Computed values

compound	space group	system	theory	remark	result	experiment
Ag8CuNi	Cmmm, orthorhombic	-3% biaxial strain in the (001) plane	PET-OMAD-S (machine-learned potential)	-	mean atomic volume 15 Å3/atom	-
LiAgGa2Se4	I-4	-	r²SCAN+SOC	-	calculated energy band gap 1.7 eV	Li0.5Ag0.5GaSe2 (alloy, I-42d): band gap = 2.2 eV
ZrSH2	R3m, rhombohedral	-	AM05	-	mean atomic volume 11 Å3/atom	-
LiTiRuP	F-43m, cubic	-	PET-OMat-S+D3(BJ) (machine-learned potential)	-	mean atomic volume 12 Å3/atom	-
LiAg2SbS4	I-4	+1% uniaxial strain along [110], other dimensions held	DD-r²SCANH	-	calculated E_g (direct) 2.307 eV	-
In2GaN3	P-3m1, trigonal	at 5 GPa	PET-MAD-S 1.6 (machine-learned potential)	-	direction-averaged lattice contribution to the thermal conductivity at 300 K 6.066 W m⁻¹ K⁻¹; lattice thermal conductivity perpendicular to the c axis at 300 K 5.697 W m⁻¹ K⁻¹; κ_L along the c axis at 300 K 6.803 W m⁻¹ K⁻¹; average lattice thermal conductivity of the isotopically pure crystal at 300 K 6.077 W m⁻¹ K⁻¹	-
Hf2P2Se	P-3m1, trigonal	-	DFT (r2SCAN)	-	calculated energy band gap 0.4 eV	-
GePbSi3C4Sn	P1, triclinic	-	PET-OMAD-S (machine-learned potential)	-	mean atomic volume 14 Å3/atom	-
Be4SiGe	R-3m	-	hybrid DFT (HSE06)	doubtful: it includes the strain energy of another functional's geometry	enthalpy of formation 0.2 eV per atom	-
CaGa2SiN4	I-42m, tetragonal	-	SevenNet-l3i5 (machine-learned potential)	-	second-order elastic constant C44 116.4 GPa; Voigt-Reuss-Hill Poisson ratio ν_VRH 0.297; isotropic aggregate V_P 7.164 km s⁻¹; polycrystalline transverse sound velocity 3.848 km s⁻¹; elastic-constant Debye temperature T_D 557.0 K	-
Mn2AlGe	I4mm, tetragonal	+1% uniaxial strain along [110]	optPBE-vdW	-	calculated energy band gap 0.0 eV	-
Pt2Ni4AlGe5	I4/mmm, tetragonal	-	PET-OMat-S (machine-learned potential)	-	lowest zone-centre optic mode frequency (negative when imaginary) -30.71 cm-1	-
MgAuPd2	P4/mmm, tetragonal	-	MS1	-	mean atomic volume 15 Å3/atom	-
LiAg4Cl5	I4/m	-	SevenNet-l3i5 (machine-learned potential)	-	mean atomic volume 21 Å3/atom	-
Tl4H3F	I4/mmm, tetragonal	on the lattice of K4H3F	r²SCAN+SOC	-	calculated energy band gap 0.0 eV	-
ordered Hg0.5Zn0.5S	R3m, rhombohedral	-	DFT (r2SCAN)	doubtful	κ_L along the c axis at 300 K 1.340 W m⁻¹ K⁻¹	-
In2Ga3BN6	Pmm2, orthorhombic	-	PET-MAD-S 1.6 (machine-learned potential)	-	lowest zone-centre optic mode frequency (negative when imaginary) -227.4 cm-1	-
LaPdSi	P-6m2	-	DFT-PBEsol	-	density of states within about 0.2 eV of the Fermi energy 0.807 states/eV per atom; avg. Fermi velocity v_F 3.566 10⁵ m/s; G_H 23.31 GPa; isotropic Young's modulus in the Voigt–Reuss–Hill (VRH) scheme 64.80 GPa; second-order elastic constant C11 153.0 GPa; second-order elastic constant C12 100.8 GPa	-
AgInSn	R-3m, rhombohedral	-	PET-OMAD-S (machine-learned potential)	without LO-TO splitting	highest optical phonon frequency at Γ 142 cm-1	-
MgSnSi2Sb4	I-4	-	TASK	-	density of states within about 0.2 eV of the Fermi energy 0.148 states/eV per atom	-
SrAg5	P6/mmm, hexagonal	+3% biaxial strain in the (11-20) plane	DFT (LDA)	-	calculated energy band gap 0.0 eV	-
Cd2Zn5STe6	R3m, rhombohedral	-	DFT-PBEsol	doubtful: the gap is so narrow that the bands may be inverted	orientationally averaged effective hole mass (harmonic average) 0.184 m₀	-
V2Ir3Sn	P4/mmm, tetragonal	-	WC	-	density of states within about 0.2 eV of the Fermi energy 0.908 states/eV per atom	-
Sn3Pb2Si3	P3m1	+1% biaxial strain in the (10-10) plane	PBEsol+D3(BJ)	-	strain energy 1.842 meV per atom	-
Ba2MgIn3	Cm	+0.75% biaxial strain in the (001) plane	DFT (r2SCAN)	-	density of states within about 0.2 eV of the Fermi energy 0.488 states/eV per atom; strain energy 0.845 meV per atom; mean in-plane stress (negative in compression) 0.516 GPa	-
HfSn3S4Se4	P3m1	-	DFT (LDA)	doubtful	orientationally averaged effective hole mass (harmonic average) 0.500 m₀	-
W2ReS5Te	Cm, monoclinic	-	LAK	-	density of states within about 0.4 eV of the Fermi energy 0.297 states/eV per atom	-
RuPtAl2	P4/mmm	-	DFT (r2SCAN)	-	density of states within about 0.2 eV of the Fermi energy 0.146 states/eV per atom; direction-averaged ω_p 4.974 eV; unscreened plasma energy in the basal plane 4.842 eV; ω_p ∥ c 5.228 eV; orientation-averaged ρλ product 20.13 10⁻¹⁶ Ω m²; ρ_0λ within the basal plane 21.42 10⁻¹⁶ Ω m²	-
Sc6HfZrCu4	I4/mmm, tetragonal	-	DFT (r2SCAN)	-	mean atomic volume 19 Å3/atom	-
Pd6TeSe3	R3	-	PET-OMat-S (machine-learned potential)	-	polycrystalline transverse sound velocity 1.783 km s⁻¹; elastic-constant Debye temperature T_D 220.2 K	-
cobalt monoboride	Pnma, orthorhombic	-3% biaxial strain in the (010) plane	PBEsol+DMFT	-	calculated energy band gap 0.0 eV	unstrained CoB (Pnma): band gap = 0 eV (a metal, no gap)
TaNb2WO6	R3	-	hybrid DFT (HSE06)	-	density of states within about 0.4 eV of the Fermi energy 0.430 states/eV per atom	-